Simulation summary

DFT (PBE) run on HfWO4 (Cmmm) finished: mean atomic volume = 12.2 Å³/atom
Stillinger-Weber (force field) run on Zn4Te2SSe (C2), C2 order finished: mean atomic volume = 24.9 Å³/atom
MACE-MPA-0 (machine-learned potential) run on orthorhombic Fe2CoPtNi4 (Pmm2) finished: VRH shear modulus G = 99.22 GPa, aggregate Young's modulus Y (VRH) = 256.7 GPa, Voigt-Reuss-Hill Poisson ratio ν_VRH = 0.294, aggregate compressional wave velocity VP = 5.693 km s⁻¹, vt (polycrystal) = 3.077 km s⁻¹, θD from elastic constants = 447.9 K
DFT-LDA run on Hg3NF3 (Pm-3m) finished: mean atomic volume = 15.2 Å³/atom
PET-MAD-S 1.6+D3(BJ) (machine-learned potential) run on willemite-II trisilicon tetranitride (I-43d), uniaxial strain ε = +0.8% along [001] finished: mean atomic volume = 9.5 Å³/atom; vs measured: unstrained Si3N4 (P63/m): volume = 10.39 Å³/atom (200 K, diffraction)
DFT (PBE) run on SnPbSSe, sheet, under an in-plane biaxial strain of +1.5% finished: hole effective mass (harmonic mean over directions) = 0.231 m_e, E_strained − E_unstrained = 4.497 meV/atom, average in-plane stress (tensile positive) = 1.020 N/m
DFT (PBEsol) run on monoclinic Y4BiAsO4 (C2/m), uniaxial strain ε = -1.5% along [010] finished: cell length a = 13.52 angstrom, b lattice parameter = 3.752 angstrom, length of lattice vector c = 7.604 angstrom, ρ = 6.292 g/cc, average nearest-neighbor distance = 2.428 angstrom, minimum first-shell distance around As = 3.351 angstrom
DFT (PBE) run on LiF (F-43m) (remark: without LO-TO splitting) finished: maximum zone-center phonon frequency (no LO-TO splitting) = 414 cm⁻¹; vs measured: LiF (Fm-3m): highest zone-centre phonon = 305.2 cm⁻¹
DFT (r2SCAN) run on hexagonal TaVCo6 (P-6m2), at a pressure of 8 GPa finished: volumetric strain = -2.750 %
PBE+D3(BJ) run on trigonal Zn6S5Se (P3m1) finished: calculated smallest direct gap = 1.455 eV
PET-OMat-S+D3(BJ) (machine-learned potential) run on cubic PbZr3O4H6 (Fm-3m), at a pressure of 12 GPa finished: mean atomic volume = 9.9 Å³/atom
optB88-vdW run on monoclinic CaHfTa2O8 (P2), uniaxial strain ε = -0.8% along [001] finished: E_strained − E_unstrained = 0.475 meV/atom, applied uniaxial stress (σ > 0 for tension) = -1.528 GPa
DFT (PBEsol) run on orthorhombic HfWCo (Fmmm), (100)-plane biaxial strain: +1.5%, cell clamped out of plane finished: average nearest-neighbor distance = 2.568 angstrom, minimum first-shell distance around Co = 2.458 angstrom, distance from cobalt to the furthest atom in its first coordination sphere = 2.633 angstrom
DFT (r2SCAN) run on spinel Lu2CdS4, (001) biaxial strain, ε = +1.6% finished: E_strained − E_unstrained = 2.756 meV/atom, mean in-plane stress (negative in compression) = 1.219 GPa
DFT (PBE) run on orthorhombic Ge3Si2C (Imm2), at a pressure of 15 GPa finished: mean density of states in a window of roughly ±0.2 eV centred on EF = 0.110 states/eV per atom
DFT (r2SCAN) run on cubic ordered BaZr0.5Ti0.5O3 (Fm-3m), uniaxial strain ε = -1% along [111] (remark: doubtful: the result may have an error that comes from the set-up or the analysis) finished: electron band mass = 0.65 m_e